tetragonal AgRuAu2 [I-4m2, No. 119]
functional: HSE
remark: doubtful: the run may have ended in a false, metastable or unconverged electronic or spin state
lowest optical phonon at the zone centre (negative if imaginary): 80.83 cm⁻¹

monoclinic Zr2NiS4 [Cm, No. 8]
functional: r²SCAN
energy of formation: -1.59 eV/atom

tetragonal ordered CdS0.25Se0.5Te0.25 [P-4m2, No. 115], pressurized to 6 GPa
functional: PBEsol+D3(BJ)-ATM
theoretical band gap: 0.71 eV

rock-salt ScN, +3% biaxial strain in (110), no Poisson relaxation
functional: GGA-PBEsol
remark: without LO-TO splitting
top optical phonon: 265 cm-1
observed: ScN (Fm-3m): highest zone-centre phonon = 340.7 cm⁻¹ (film, spectroscopic ellipsometry)

rhombohedral MnHfBr6 [R-3, No. 148], fixed MnPtBr6 cell
functional: GGA-PBEsol
theoretical band gap: 1.63 eV

cubic LiScAuGa [F-43m, No. 216]
functional: PET-MAD-S 1.6 (machine-learned potential)
bulk modulus: 93 GPa

orthorhombic HOF [P212121, No. 19], pressurized to 3 GPa
functional: rVV10
remark: without LO-TO splitting
top optical phonon: 3224 cm-1

Cs2ScInI4Br2 [P-1]
functional: r²SCAN
volume: 43.6 Å³/atom